First-principles data

Br2 Cl6 Cs1 Ge2 Rb3 in No. 38
functional: GGA-PBEsol
volume: 32.4 Å³/atom

Ga2PbBr6 in R3, neutral Pb-on-Ga antisite (site 1 of 2), 36-atom cell, from the pure elements
functional: r2SCAN+rVV10
defect formation energy: 0.74 eV

RuCoCu2 in P4/mmm, (110) surface, 5.3 Å film
functional: HSE
remark: doubtful: it includes the strain energy of another functional's geometry
surface energy: 1.68 J/m2

ordered ScP0.5As0.5 in No. 123
functional: r2SCAN+rVV10
density of states within about 0.4 eV of the Fermi level: 0.108 states/eV per atom

Cu4 Sn1 Zn8 in No. 12, cadmium on the zinc site (14-fold site), 1 in 16
functional: PET-MAD-S 1.6 (machine-learned potential)
substitution energy: 0.29 eV

Ag25 Ge2 in No. 139, middle pair
functional: r²SCAN
remark: doubtful
density of states within about 0.4 eV of the Fermi level: 0.249 states/eV per atom
interaction energy of the pair (negative for attraction): 0.148 eV

Au1 Mg1 Pt1 Sc1 in No. 216, (110) facet, 11.5 Å film
functional: r2SCAN+SOC
density of states within about 0.2 eV of the Fermi level: 0.522 states/eV per atom

palmierite-type strontium orthovanadate
functional: HSE
computed band gap: 5.37 eV
experiment: band gap = 3.75 eV (powder, UV-vis diffuse reflectance)

ZrPd14In in P4/mmm, neutral In-on-Pd antisite (site 3 of 5), 32-atom cell
functional: MS-PBEl
density of states within about 0.4 eV of the Fermi level: 0.951 states/eV per atom

HfVO4 in Pmmm, (001) surface, 10.0 Å film
functional: HSE
remark: doubtful
electron affinity: 7.38 eV

Co2 Cu1 Pt3 in No. 123, (101) facet, 10.4 Å film
functional: HSE
computed band gap: 0.00 eV

Rh2 V1, slab cut parallel to the (100) plane, about 10 Å thick, with Pt for the outermost Rh
functional: HSE
remark: doubtful: this k-mesh is coarse for a metal
work function: 4.72 eV

PdCrO4 in I41md, (110) surface, 8.9 Å film
functional: GGA-PBEsol
net moment: 0.16 μB/atom

Se1 Ta2 in No. 129, freestanding sheet, 1 layer
functional: HSE06+D3(BJ)
density of states within about 0.2 eV of the Fermi level: 0.601 states/eV per atom

LaPt2Ag3 in P6/mmm
functional: r²SCAN
lattice constant a: 5.448 Å
lattice constant c: 4.647 Å

Ba3 S2 Se2 Sr3 Te2 in No. 10
functional: r²SCAN
volume: 35.2 Å³/atom

Ba1 Mg11 Zn1 in No. 12, neutral barium vacancy, 52-atom cell, from the pure elements
functional: r2SCAN+SOC
remark: doubtful: it includes the strain energy of another functional's geometry
defect formation energy: 2.80 eV

open-framework Si (Si24) in Cmcm, Nb substituting for Si (site 2 of 3), 1 in 36
functional: GGA-PBEsol
net spin moment of the cell: 1 μB
largest spin moment on one atom: 0.533 μB

Al5 Cu1 Ni4 in No. 123, (101) facet, 8.5 Å film
functional: BEEF-vdW
remark: doubtful: it includes the strain energy of another functional's geometry
surface energy: 2.16 J/m2

ordered Ta0.5Nb0.5C in No. 160, (11-20) facet, 7.7 Å film
functional: HSE
remark: doubtful: it includes the strain energy of another functional's geometry
surface energy: 3.69 J/m2

Rh1 Ru1 Ti1 Zn1, slab cut parallel to the (110) plane, about 8 Å thick, with Pd for the outermost Rh
functional: mBEEF
work function: 4.53 eV

Co1 In2 Sc3 in No. 123, neutral scandium vacancy (12-fold site), 24-atom cell
functional: HSE
remark: doubtful
density of states within about 0.4 eV of the Fermi level: 0.296 states/eV per atom

Au1 Co2 Cu2 Hf3 in No. 40
functional: TM
density of states within about 0.4 eV of the Fermi level: 0.705 states/eV per atom

Ge6 Mo2 Ti1 in No. 21, neutral titanium on the germanium site (next to 5 Ge, 2 Mo and 3 Ti), 36-atom cell, from the pure elements
functional: LDA
remark: doubtful: it includes the strain energy of another functional's geometry
defect formation energy: -0.20 eV

YRhPtSi2 in I-4m2, neutral Rh vacancy, 25-atom cell, from the pure elements
functional: HSE
remark: doubtful: it includes the strain energy of another functional's geometry
defect formation energy: 2.25 eV

In2 La6 Ni2 S13 Sb1 in No. 143
functional: r²SCAN
remark: not the ground state
largest spin moment on one atom: 1.415 μB

Al2 C1 N1 O1 Sc1 in No. 166, lanthanum on the scandium site (next to 6 C), 1 in 6
functional: HSE
computed widest gap near the Fermi level: 0.870 eV
computed gap between filled and empty levels: 0.870 eV

Hg1 I1 Sb1 Te1 in No. 8
functional: LDA
computed widest gap near the Fermi level: 0.657 eV
computed gap between filled and empty levels: 0.657 eV

Al1 As2 Ga4 N3 in No. 1
functional: PBE0
computed band gap: 2.30 eV

In1 Rh1 Ru1 Ti1 in No. 216, (110) facet, 8.8 Å film
functional: HSE
work function: 4.26 eV

Rh1 Ti2 W1 in No. 123, (110) facet, 4.4 Å film
functional: GGA-PBEsol
work function: 4.12 eV

Al2 La4 O1 in No. 139
functional: r²SCAN
bulk modulus: 54 GPa